First-principles data

As measured, CdTe (F-43m) has an ionisation energy of 5.8 eV. Calculations on the (10-10) surface plane of wurtzite CdTe [#186] (8.1 Å slab) with HSE06@PBE yield an ionization potential of 5.77 eV.

Experiment gives the (110) surface of TiO2 (P42/mnm) an ionisation energy of 8.2 eV ((110) face). Calculations on the (110) surface plane of rutile TiO2 (13.0 Å slab) with DFT-PBEsol yield an ionization potential of 7.42 eV.